formula, symmetry, functional, mean atomic volume [Å3/atom], experiment
In2Li2SiS6, "Cc, No. 9", r²SCAN+rVV10, 21.8, "volume 21.87 Å³/atom (296 K, diffraction)"
LaHg3, P63/mmc, r2SCAN, 25.9, -
PbAu2P2, "Cmcm, No. 63", r2SCAN, 21.2, volume 20.64 Å³/atom (diffraction)
ordered Pd3As0.0625P0.9375, "Cm, No. 8", r2SCAN, 14.7, -
Li2Ba2Se3, R-3m, r²SCAN+rVV10, 28.6, -
FeZrGe2, "Cmce, No. 64", r2SCAN, 15.9, -
ScGa, Cmcm, r²SCAN+rVV10, 19.7, volume 19.98 Å³/atom (diffraction)
Pt8V, "I4/mmm, No. 139", r2SCAN, 15.0, -